Calculated properties

Ge2HfNbO6 in No. 107, at 6 GPa by PBE → volume 13.0 Å³/atom
B2 AgCl by PBE+D3(BJ) → volume 19.3 Å³/atom; vs experiment: AgCl (Fm-3m): volume = 21.33 Å³/atom (diffraction)